* Ca3Pd8Pt (space group R-3m, No. 166): HSE06 hybrid DFT computed E_g 0.00 eV
* CoSi2Ti5 (space group P-4m2, No. 115): optB86b-vdW formation energy -0.50 eV per atom
* CsHgSe3Y (space group Cmcm, No. 63), +0.75% uniaxial strain along [010]: HSE06 hybrid DFT maximum first-shell Cs–neighbour separation r_max 4.270 angstrom, strain averaged over the two transverse directions -0.095 %
* AlGa2PSb2 (space group Imm2, No. 44): r2SCAN meta-GGA volume 25.8 Å³ per atom
* Co3Ni5Sn4 (space group P3m1, No. 156): BEEF-vdW (remark: doubtful) net magnetization 0.26 Bohr magnetons per atom
* As2Ba2CaCd2MgP2 (space group Cm, No. 8): r2SCAN meta-GGA computed smallest direct gap 1.182 eV
* AgSi2Zr (space group P4/nmm, No. 129): HSE06 hybrid DFT (remark: without LO-TO splitting) maximum zone-center phonon frequency (no LO-TO splitting) 320 cm^-1
* Ni8Ag (space group I4/mmm): mBEEF net magnetization 0.64 Bohr magnetons per atom
* gamma-glycine (C2H5NO2) (space group P31): HSE06+D3 (remark: doubtful) conduction-band effective mass 2.15 m0
* Al4CoGd2Sn2 (space group I4/mmm, No. 139): DFT (PBEsol) net magnetization 1.56 Bohr magnetons per atom
* ordered SnReS0.5Te3.5 (space group P3m1, No. 156): r2SCAN meta-GGA density of electronic states g(E) within roughly 0.4 eV on either side of the Fermi level 0.560 states/eV per atom
* Co3CuO (space group Pm-3m): BEEF-vdW formation energy -0.01 eV per atom
* Ba3OS2 (space group P-3m1, No. 164), P3m1 order with 33% unlike pairs: HSE06 hybrid DFT cell length a 4.302 angstrom, unit-cell edge length c 10.66 angstrom, crystallographic density D_x 4.781 g/cm³, mean nearest-neighbour distance 3.017 angstrom
* Np2Te5 (space group P42/nmc, No. 137): rVV10 (remark: doubtful: the k-mesh, or the interpolation on it, may be too coarse) net magnetization 0.92 Bohr magnetons per atom
* Mn2S2SeSn (space group C2/m, No. 12): HSE06 hybrid DFT (remark: not the ground state) max. atomic spin moment m_s 4.023 Bohr magnetons
* SmAlH6 (space group R-3m): TASK net magnetization 0.62 Bohr magnetons per atom
* Br6GeMn2 (space group P-31m, No. 162), P-31m order with 33% unlike pairs: revM06 net magnetization 1.11 Bohr magnetons per atom
* MoS4Sr (space group I41/amd, No. 141): TASK reciprocal of the direction-averaged inverse hole effective mass 2.212 m0
* CuO3Sr2 (space group Immm, No. 71), +1.5% biaxial strain in the (100) plane: DFT (PBEsol) computed E_g 0.00 eV [observed: unstrained CuO3Sr2 (Immm): optical gap = 1.5 eV (roughly, the absorption edge, at an unstated temperature)]
* GaMg4Pb5 (space group P4/mmm, No. 123): DFT (PBEsol) formation energy -0.05 eV per atom
* Al2As3B3Sb2 (space group Imm2, No. 44), +2% uniaxial strain along [010]: r2SCAN meta-GGA computed E_g 0.00 eV
* Ba2BiO6Ta (space group Pmm2, No. 25), -3% uniaxial strain along [010]: DFT (PBEsol) volume 17.3 Å³ per atom
* Bi2O2Se (space group I4/mmm, No. 139), +0.75% shear strain between [001] and [100]: PET-OMAD-S+D3(BJ) (machine-learned potential) energy relative to the unstrained structure 0.072 meV atom⁻¹, shear stress 0.183 GPa
* AgCrI6Rb2 (space group P-3m1, No. 164), spins ferromagnetic: DFT-LDA net magnetization 0.30 Bohr magnetons per atom
* C3H6N8 (space group P-1), at 1 GPa: HSE06+D3(BJ) (remark: doubtful: the cell isn't fully relaxed) computed smallest direct gap 5.311 eV
* CdGeSe4Zn (space group I-4, No. 82): TASK (remark: doubtful) reciprocal of the direction-averaged inverse hole effective mass 0.450 m0
* Al2In5Sb7 (space group I-4m2, No. 119): DFT-LDA (remark: doubtful: it includes the strain energy of another functional's geometry) formation energy -0.10 eV per atom
* Sr2NiTaO6 (space group Fm-3m), spins alternating (111) planes: r2SCAN meta-GGA volume 12.0 Å³ per atom
* Rh3V (space group Pm-3m, No. 221), -1.6% biaxial strain in the (001) plane: MS-PBEl volume 13.2 Å³ per atom [observed: unstrained Rh3V (Pm-3m): volume = 13.55 Å³/atom (diffraction)]
* ordered IrSnSe0.5S0.5 (space group Pc, No. 7), -1.2% biaxial strain in the (010) plane: DFT (PBEsol) computed smallest direct gap 0.863 eV
* B4Ta3 (space group Immm, No. 71), +4.5% shear strain between [100] and [001]: DFT (PBEsol) density of electronic states g(E) within roughly 0.2 eV on either side of the Fermi level 0.254 states/eV per atom, energy relative to the unstrained structure 13.77 meV atom⁻¹, shear stress 9.539 GPa
* Cu2Sb2SnSr (space group P-3m1, No. 164): DFT-LDA volume 23.3 Å³ per atom